Task: estimate the N12 result for monoclinic HfTi₂GeO₈ in P2/m, #10.
Answer: mean atomic volume 10 Å³/atom

Task: estimate the DFT (PBEsol) result for tetragonal Ta₈Co₂SiGe in P422, #89.
Answer: calculated energy band gap 0.0 eV

Task: estimate the DFT (PBEsol) result for hexagonal BaAuGe in P6̄m2, #187.
Answer: mean atomic volume 27 Å³/atom

Task: estimate the HSE06 hybrid DFT result for LaYCN2O2 in P3m1.
Answer: formation energy per atom -2.2 eV per atom

Task: estimate the DFT (PBEsol) result for cubic cobalt distannide in Fm3̄m, #225.
Answer: lowest optical phonon frequency at Γ (imaginary shown as negative) 145.4 1/cm

Q: What does MS0 give for CaZn2GaAl in I-4m2?
A: The mean atomic volume is 19 Å³/atom.

Q: What does PET-OMat-S+D3(BJ) (machine-learned potential) give for tetragonal Na₂MgH₄ in I4/mmm, #139?
A: The mean atomic volume is 12 Å³/atom.

Task: estimate the DFT-LDA result for cubic MgNi₃B in Pm3̄m, #221.
Answer: DOS within ~0.2 eV of EF 0.728 states/eV per atom

Q: What does rev-vdW-DF2 give for hexagonal LuTaN₂ in P6₃/mmc, #194 (remark: doubtful: it includes the strain energy of another functional's geometry)?
A: The formation energy per atom is -1.8 eV per atom.

Task: estimate the HSE06 hybrid DFT result for rhombohedral LaNiCuGa in R3m, #160 (-3% uniaxial deformation along [11̄00]).
Answer: mean atomic volume 19 Å³/atom

Task: estimate the HSE06 hybrid DFT result for ScLu2AlO6 in C2/m (on the lattice of ScIn2AlO6).
Answer: calculated energy band gap 5.7 eV

Q: What does DFT (PBEsol) give for tetragonal CaTiPt₂In in I4̄m2, #119?
A: The mean atomic volume is 20 Å³/atom.

Q: What does HSE06+BSE give for SrZn2F6 in C2/m (+1.2% biaxial strain in the (001) plane)?
A: The binding energy of the lowest Q = 0 exciton is 1.896 eV, the lowest bright exciton energy is 5.590 eV and the n at 589 nm including e–h interaction is 1.524.

Task: estimate the BEEF-vdW result for orthorhombic La₂Ni₈SiGe in Immm, #71.
Answer: formation energy per atom -0.5 eV per atom

Q: What does PET-OMat-S (machine-learned potential) give for monoclinic TiSi₄C₅ in Cm, #8?
A: The Hill shear modulus is 72.38 GPa, the Young's modulus (Voigt–Reuss–Hill average) is 184.8 GPa, the ν_VRH is 0.277, the longitudinal sound speed in the polycrystalline material is 8.489 km s⁻¹, the isotropic aggregate VS is 4.718 km s⁻¹ and the θD from elastic constants is 698.2 K.

Q: What does PBEsol+SOC give for tetragonal gadolinium oxyfluoride in P4/nmm, #129?
A: The maximum local spin moment is 6.748 Bohr magnetons and the largest orbital moment magnitude on any atom is 0.013 Bohr magnetons.

Q: What does WC give for rhombohedral RbBiSe₂ in R3̄m, #166 (remark: doubtful)?
A: The mh* (harmonic average over directions) is 0.733 m0.

Q: What does r2SCAN+rVV10 give for rhombohedral La₂ZnPtO₆ in R3̄, #148?
A: The formation energy per atom is -2.5 eV per atom.

Q: What does DFT-LDA give for tetragonal AgCoSe₂ in I4̄2d, #122?
A: The formation energy per atom is 0.0 eV per atom.

Q: What does r2SCAN meta-GGA give for MnP-type tungsten phosphide (under biaxial strain of +2% in the (010) plane)?
A: The longest P bond length in the first coordination shell is 2.867 Å and the out-of-plane strain normal to (010) is -1.481 %.

Task: estimate the BLYP result for triclinic RbCdIrI₂Br₂Cl₂ in P1, #1.
Answer: formation energy per atom -1.0 eV per atom

Q: What does GFN1-xTB (tight binding) give for trigonal MoSi₅C₆ in P3m1, #156?
A: The DOS within ~0.4 eV of EF is 0.267 states/eV per atom.

Q: What does r2SCAN+D4 give for rhombohedral Ba₂SrCaBi₂Br₂ in R3m, #160?
A: The frequency of the highest optical mode at Γ in the computed cell is 153.3 1/cm and the alloy formation enthalpy from the R3̄m parent compounds BaCaBiBr and BaSrBiBr is 6.546 meV atom⁻¹.

Q: What does HSE06 hybrid DFT give for K2AgIrCl6 in P-3m1 (+1% uniaxial strain along [1-100]) (remark: without LO-TO splitting)?
A: The maximum zone-center phonon frequency (no LO-TO splitting) is 322 1/cm.

Task: estimate the PET-OMat-S (machine-learned potential) result for chalcopyrite silver gallium telluride (+3% biaxial (110) strain at constant perpendicular cell length).
Answer: ΔE vs. the undeformed cell 15.23 meV atom⁻¹ and mean in-plane normal stress in the tension-positive convention 2.382 GPa

Task: estimate the r2SCAN meta-GGA result for Cd2MgHg2ZnS6 in Cm.
Answer: lowest optical phonon frequency at Γ (imaginary shown as negative) 23.32 1/cm

Task: estimate the r2SCAN meta-GGA result for orthorhombic Ba₃SnS₄ in Pmm2, #25 (pressure: 8 GPa).
Answer: ρ_calc 5.212 g/cc, mean nearest-neighbour (NN) spacing 2.830 Å, shortest bond length from Sn to its first coordination sphere 2.566 Å, longest Sn bond length in the first coordination shell 2.690 Å and volumetric strain -16.42 %

Q: What does r2SCAN+D3(BJ)-ATM give for ilmenite-type LN in R3̄, #148 (under biaxial strain of +1% in the (0001) plane) (remark: without LO-TO splitting)?
A: The maximum zone-center phonon frequency (no LO-TO splitting) is 783 1/cm.
In experiments on unstrained LiNbO3 (R-3), the highest zone-centre phonon is 738 cm⁻¹ (powder, Raman scattering).

Task: estimate the SevenNet-0 (machine-learned potential) result for rhombohedral Pb₃MgSe₂Te₂ in R3m, #160 (under biaxial strain of +1% in the (101̄0) plane) (remark: without LO-TO splitting).
Answer: maximum zone-center phonon frequency (no LO-TO splitting) 199 1/cm

Task: estimate the PET-MAD-S 1.6 (machine-learned potential) result for GeSi7C2 in R3m.
Answer: Hill shear modulus 68.34 GPa, Young's modulus (Voigt–Reuss–Hill average) 169.5 GPa, elastic stiffness c11 183.4 GPa, elastic stiffness c12 49.23 GPa, elastic stiffness c13 65.55 GPa and elastic stiffness c33 273.9 GPa

Q: What does MACE-MPA-0 (machine-learned potential) give for Sc2ZrZn6 in P6/mmm?
A: The bulk modulus B0 is 78 GPa.

Task: estimate the DFT (PBEsol) result for cubic BaSrGa in F4̄3m, #216.
Answer: mean atomic volume 40 Å³/atom